First-principles data

crystal & symmetry & system & measured & functional & remark & result \\
\hline
AlGeO$_{6}$Ta & P4$_{2}$nm & +1% uniaxial strain along [001] & - & BEEF-vdW & - & m$_e$* 0.75 mₑ \\
monoclinic bismuth selenide (Bi$_2$Se$_3$) & P2$_1$/m & - & Bi2Se3 (R-3m): density 7500 kg/m³ & r2SCAN & - & unit cell dimension a 7.387 angstrom; unit-cell edge length b 4.163 angstrom; unit-cell edge length c 10.38 angstrom; density 6.813 g/cm3; mean nearest-neighbour distance 2.851 angstrom; β (conventional cell) 90.35 ° \\
Li3AgI4 & Amm2 & - & - & HSE06 & - & theoretical electronic band gap 3.96 eV \\
trigonal sodium titanium disulfide (NaTiS$_2$) & P-3m1 & - & NaTiS2 (R-3m): volume 17.87 Å³/atom (diffraction) & AM05 & - & V/N 17.8 Å³/atom \\
orthorhombic CaAlNO & Pca2$_1$ & - & - & SevenNet-l3i5 (machine-learned potential) & - & V/N 13.4 Å³/atom \\
HfTi3C3Si & R3m & +0.5% uniaxial strain along [0001] & - & PET-OMAD-S (machine-learned potential) & - & V/N 12.1 Å³/atom \\
Sr2CaIrO6 & P21/c & - & ordered moment 1.33 μB (powder, for Ir, neutron diffraction) & HSE06 & not the ground state; doubtful: differences from other cells or methods may come from unequal k-meshes, smearings or other settings & largest local spin magnetic moment μ$_{spin}$ 1.712 μ_B \\
cubic PtNiAl$_2$ & Fm-3m & - & - & PBEsol & - & softest optical mode frequency at q = 0 (negative if unstable) 121.2 1/cm \\
orthorhombic ordered In$_{0.5}$Al$_{0.5}$P$_{0.25}$As$_{0.75}$ & Cmmm & under 8 GPa & - & PBEsol & - & electronic density of states near the Fermi level (within about 0.2 eV) 0.430 states/eV per atom \\
cubic V$_3$W$_5$ & Im-3m & - & - & PBEsol & - & ν$_H$ 0.318; polycrystalline longitudinal sound velocity 5.358 km/s; shear sound speed (polycrystalline) 2.770 km/s; θ$_D$ from the mean sound velocity 377.4 K \\
Co6Ag & C2/m & on the lattice of Co6Cu & - & r2SCAN & - & electronic density of states near the Fermi level (within about 0.2 eV) 0.747 states/eV per atom; spin polarisation in the vicinity of the Fermi level -66.58 %; largest local spin magnetic moment μ$_{spin}$ 1.869 μ_B \\
tetragonal Mo$_2$VSi$_2$ & P4/mbm & - & - & SCAN+rVV10 & - & E$_f$ -0.34 eV atom⁻¹ \\
rock-salt cadmium telluride & - & (110) in-plane biaxial strain of -1.5% & - & PBEsol & - & electronic density of states near the Fermi level (within about 0.2 eV) 0.456 states/eV per atom; mean Fermi speed 5.966 10⁵ m/s; strain energy E$_s$ 3.596 meV per atom; average in-plane stress (tensile positive) -1.336 GPa \\
cubic ZnAg & Fd-3m & - & - & r2SCAN & - & density 9.126 g/cm3; mean nearest-neighbour distance 2.814 angstrom; unit cell dimension a 7.960 angstrom; average Zn-site bond length (12 nearest neighbors) 2.814 angstrom \\
orthorhombic GaAl$_5$As$_6$ & Pmm2 & under 0.5 GPa & - & PBEsol & - & maximum distance from Al to its first-shell neighbors 2.456 angstrom; volume change -0.678 % \\
orthorhombic MnFeCo$_{20}$Cu$_2$ & Amm2 & - & - & SevenNet-0 (machine-learned potential) & without LO-TO splitting & highest Γ-point phonon frequency 288 1/cm \\
cubic ordered Zr$_{0.75}$Ti$_{0.25}$S$_2$ & P-43m & - & - & PBEsol & - & V/N 19.5 Å³/atom \\
CrOCl & - & sheet, +1% uniaxial strain in its plane, at right angles to a shortest lattice vector & - & PBEsol+U & - & largest local spin magnetic moment μ$_{spin}$ 3.057 μ_B; strain energy E$_s$ 1.046 meV per atom; uniaxial stress as force per unit width (positive for tension) 1.751 N/m \\
monoclinic Ga$_7$N$_2$P$_2$As$_3$ & Cm & - & - & r2SCAN+rVV10 & - & theoretical direct band gap 0.703 eV \\
TiZnCd2 & P4/mmm & - & - & r2SCAN & - & softest optical mode frequency at q = 0 (negative if unstable) 87.42 1/cm \\
monoclinic FePb$_2$SeTe$_2$ & C2/m & - & - & PBEsol+DMFT & - & largest screened d-shell local moment in the paramagnetic phase 2.833 μ_B; max. d-shell μ$_{inst}$ 2.972 μ_B \\
LaAuO2 & Pnnm & +1.5% biaxial strain in the (010) plane, other dimensions held & - & MN12-SX & - & theoretical electronic band gap 3.53 eV \\
Sr2GeO2Te2 & C2/m & - & - & r2SCAN & - & V/N 23.3 Å³/atom \\
Pt2RuNiSi4 & Pm & - & - & MACE-MPA-0 (machine-learned potential) & - & E$_f$ -0.64 eV atom⁻¹ \\